Calculated properties

[r2SCAN+rVV10] GaSb (remark: without LO-TO splitting): highest zone-center phonon frequency = 227 cm⁻¹ [experimental value: highest zone-centre phonon = 226 cm⁻¹ (by Raman scattering, on a bulk sample)]
[r²SCAN] cubic KSbO3 (Fd-3m, No. 227) (remark: without LO-TO splitting): highest zone-center phonon frequency = 775 cm⁻¹